Calculated properties

At the DFT (LDA) level, Ir₂Pd in #139 (uniaxial [001] strain of -4.5%) shows a volume of 13.8 Å³/atom.

According to PBE+D3, In4PAs3 in R3m (at 4 GPa) has a volume of 26.6 Å³/atom.

At the DFT (PBEsol) level, TiNbO₄ in #115 (at 6 GPa) shows a volume of 9.7 Å³/atom.

According to SevenNet-0 (machine-learned potential), Pd₅Hg in #156 has a volume of 16.5 Å³/atom.

According to DFT (PBE), Co4Ni3Cu in Pmmm (at 6 GPa) has a volume of 10.7 Å³/atom.

At the PET-OMat-S (machine-learned potential) level, Al₄HfZrC₅ in #160 (under biaxial strain of -2.4% in the (0001) plane) shows a volume of 11.6 Å³/atom.

At the PBE+D3(BJ) level, Hf₂TiSe₄Te₂ in #156 shows a volume of 24.5 Å³/atom.

At the RPBE level, BaMgBiCl in #129 (at 0.5 GPa) shows a volume of 38.3 Å³/atom.

According to BLYP, Mg₁₄AlSb in #187 (under biaxial strain of -2.4% in the (10-10) plane) has a volume of 22.6 Å³/atom.

At the DFT (LDA) level, SnGe₄S₄Se in #160 shows a volume of 20.2 Å³/atom.

According to non-SCC DFTB (tight binding), β-tridymite SiO₂ in #194 (under biaxial strain of +1% in the (0001) plane) has a volume of 16.4 Å³/atom. When unstrained SiO2 (P63/mmc) is measured, the volume is 15.23 Å³/atom (diffraction).

At the PET-OMat-S (machine-learned potential) level, Zr3CN in R-3 (-2% biaxial strain in the (0001) plane) shows a volume of 14.6 Å³/atom.

At the PET-OMat-S (machine-learned potential) level, Pt₅Ir₃Si₈ in #6 (at 4.5 GPa) shows a volume of 14.7 Å³/atom.

At the PET-OMat-S (machine-learned potential) level, Gd2Sn2O7 in Fd-3m (-3% biaxial strain in the (001) plane) shows a volume of 12.9 Å³/atom.

According to PET-MAD-S 1.6 (machine-learned potential), TaSnS₂ in #194 (under biaxial strain of -1% in the (0001) plane) has a volume of 20.7 Å³/atom. In the lab, unstrained TaSnS2 (P63/mmc) shows a volume of 20.49 Å³/atom (diffraction).

At the MACE-MPA-0 (machine-learned potential) level, Na₂TaNbO₆ in #148 shows a volume of 12.3 Å³/atom.

According to SevenNet-0 (machine-learned potential), MnVSb₂Br₂ in #6 (remark: doubtful: it relaxed to a cell whose proportions differ from the given one's by over 8%) has a volume of 27.7 Å³/atom.

At the DFT (PBEsol) level, Ag₂Cu₂TeO₆ in #12 shows a volume of 13.8 Å³/atom.

According to DFT (r2SCAN), Lu₂Si₃N₄O₃ in #113 has a volume of 11.4 Å³/atom.

According to MACE-MPA-0+D3(BJ) (machine-learned potential), Sr₂ZrTiO₆ in #87 has a volume of 13.1 Å³/atom.

At the PET-OMat-S (machine-learned potential) level, Zr₂CoCuSn₂ in #156 shows a volume of 18.9 Å³/atom.

According to PET-OMAD-S (machine-learned potential), Zr4CN3 in Cmmm (-2% uniaxial strain along [001]) has a volume of 11.9 Å³/atom.

At the DFT (PBEsol) level, MgH₂ in #62 shows a volume of 8.1 Å³/atom. In experiments on MgH2 (P42/mnm), the volume is 10.27 Å³/atom (diffraction).

At the GFN1-xTB (tight binding) level, GeSi₄C in #156 (under biaxial strain of -1% in the (0001) plane) shows a volume of 18.3 Å³/atom.